Experiment gives PbI2 (P63mc) a volume of 41.84 Å³/atom (diffraction). With PBE+D3(BJ), we obtain for 4H-PbI2 [P63mc] a mean atomic volume of 42.0 Å³/atom.
Calculations on MoWSi4(010) surface [Cmmm] (15.7 Å thin film) with PBEsol yield a surface energy per unit area of 2.72 J m⁻².
With r2SCAN+D3(BJ)-ATM, we obtain for AlIn3GaP5 [Pm] (remark: doubtful: it includes the strain energy of another functional's geometry) a ΔE_f of -0.44 eV atom⁻¹.
With PBE, we obtain for SnAg3 [Pmmn] an electronic density of states near the Fermi level (within about 0.2 eV) of 0.276 states/eV per atom.
Calculations on Ga substituting for Pd in Pd [Fm-3m] (1 in 27) with PBEsol yield a ΔE_sub of -2.20 eV.
When BN (hexagonal layered, P63/mmc) is measured, the smallest direct gap is 6.36 eV (film, 300 K, photocurrent excitation spectroscopy). With r2SCAN+rVV10, we obtain for a two-dimensional crystal of BN (boron nitride) [P-6m2] (1L) a calculated minimum direct energy gap of 5.395 eV.
Calculations on In2AsSb(11-20) surface [R3m] (4.5 Å thin film) with PBE+D3(BJ) yield an EA of 3.55 eV.
Calculations on neutral W_{Ru} (site 2 of 2) in Ru6MoW [P-6m2] (24-atom supercell, elemental reference states) with PBE yield a formation energy of 0.42 eV.
Calculations on the (110) surface of Mg2Si [Fm-3m] (11.2 Å film) with PBEsol yield a VBM depth below vacuum of 3.99 eV.
Calculations on a two-dimensional crystal of SnHfS4 [C2/m] (thickness of 2 layers) with LDA yield a VBM depth below vacuum of 6.68 eV.
With PBE+D3(BJ), we obtain for Zr2Br5Cl3 [P1] a ΔE_f of -1.74 eV atom⁻¹.
Calculations on alpha-tungsten monoboride(110) surface (4.4 Å thin film) with r2SCAN yield a WF of 4.63 eV.